DFT results

LDA run on MnPtSe2S2 (space group P2/m) (remark: not the ground state) finished: largest spin moment on one atom = 2.791 μB
PBEsol run on CdCl2-type CoCl2 finished: largest spin moment on one atom = 2.514 μB; vs observed: ordered moment = 3.1 μB (rhombohedral, for Co, neutron diffraction)
r2SCANh run on KAgReBrCl5 (space group P1, no. 1) finished: largest spin moment on one atom = 2.572 μB
LDA run on gamma-MnO2 (space group C2/m, no. 12) (remark: not the ground state) finished: largest spin moment on one atom = 2.897 μB; vs observed: MnO2 (rutile, P42/mnm): ordered moment = 2.34 μB (for Mn, neutron scattering)
HSE06 run on Cs4IrS2O2 (space group P-1, no. 2) finished: largest spin moment on one atom = 0.463 μB
TM run on Ta2VO6 (space group C2/m), (010) surface, 5.6 Å film finished: largest spin moment on one atom = 2.601 μB
rSCAN run on TiMnO4 (space group I-4m2, no. 119) finished: largest spin moment on one atom = 2.828 μB
mBJ run on C (space group Fd-3m, no. 227), point defect Be_C, 1 of 54 replaced finished: largest spin moment on one atom = 0.310 μB
PBEsol run on Ga3NPAs (space group P3m1, no. 156), neutral point defect Vac_Ga (site 4 of 6), supercell of 36 atoms finished: largest spin moment on one atom = 0.522 μB
EV93 run on Gd2Sn2O7 (space group Fd-3m, no. 227) finished: largest spin moment on one atom = 6.754 μB; vs observed: ordered moment = 6 μB (pyrochlore, for Gd, 0.1 K, powder neutron diffraction)
AM05 run on UWB4 (space group Cmmm, no. 65) (remark: doubtful) finished: largest spin moment on one atom = 0.409 μB
DD-RSH-CAM run on TaPO5 (space group P4/nmm, no. 129), neutral point defect Vac_P, supercell of 28 atoms (remark: doubtful: differences from other cells or methods may come from unequal k-meshes, smearings or other settings) finished: largest spin moment on one atom = 1.173 μB
SCAN+rVV10 run on KCrS2(10-10) slab (space group P-3m1, no. 164), 6.2 Å slab finished: largest spin moment on one atom = 3.001 μB
r2SCAN run on KCrSeTe (space group R3m) finished: largest spin moment on one atom = 3.241 μB
r2SCAN run on FeTa2O6 (space group C2/m) finished: largest spin moment on one atom = 3.494 μB; vs observed: FeTa2O6 (P42/mnm): ordered moment = 4.08 μB (for Fe)
r2SCAN+rVV10 run on CuTa2O6 (space group P-1), (100) surface, 7.3 Å film (remark: not the ground state) finished: largest spin moment on one atom = 0.693 μB
MS0 run on CuPbF6 (space group P-1, no. 2), point defect Au_Cu, 1 of 4 replaced finished: largest spin moment on one atom = 0.819 μB
BEEF-vdW run on VOF3, neutral point defect Va_O in a sheet, supercell of 40 atoms (remark: doubtful: differences from other cells or methods may come from unequal k-meshes, smearings or other settings) finished: largest spin moment on one atom = 1.665 μB
AK13 run on CrPO4F (space group C2/c) finished: largest spin moment on one atom = 2.227 μB
r2SCAN-L run on γ-Ni2SiO4 finished: largest spin moment on one atom = 1.614 μB; vs observed: Ni2SiO4 (Pnma): ordered moment = 2.08 μB (for Ni, 2 K, neutron powder diffraction)
N12 run on CaLaFeSnO6 (space group Pc) (remark: not the ground state) finished: largest spin moment on one atom = 3.866 μB
HISS run on CoRhF6 (space group R-3, no. 148) finished: largest spin moment on one atom = 2.707 μB
HSE06 run on rutile VO2(101) slab (space group P42/mnm, no. 136), 4.8 Å slab finished: largest spin moment on one atom = 0.870 μB
r2SCAN+rVV10 run on SrCoTeO5 (space group C2/c, no. 15) finished: largest spin moment on one atom = 2.528 μB
r2SCAN run on YFeF6(001) slab (space group Fm-3m, no. 225), 8.2 Å slab finished: largest spin moment on one atom = 4.029 μB
r2SCAN run on SrV2MoO8 (space group C2/m, no. 12) finished: largest spin moment on one atom = 1.395 μB
LDA run on RbIrPoO6 (space group P312), (11-20) surface, 5.5 Å film finished: largest spin moment on one atom = 0.149 μB
r2SCAN+rVV10 run on Cs2AuMnBr6 (space group I4/mmm) finished: largest spin moment on one atom = 4.011 μB
r2SCAN run on MnNi2S6 (space group C2/m, no. 12), atomically thin sheet, 1 layer thick finished: largest spin moment on one atom = 3.035 μB
HSE06 run on Cr2TeO6 (space group P42/mnm), (001) surface, 4.6 Å film finished: largest spin moment on one atom = 2.506 μB
BEEF-vdW run on Sr3VSi2O8 (space group P-3m1, no. 164) finished: largest spin moment on one atom = 2.577 μB
LDA run on CaMnF6 (space group C2/m), (010) surface, 8.6 Å film finished: largest spin moment on one atom = 2.778 μB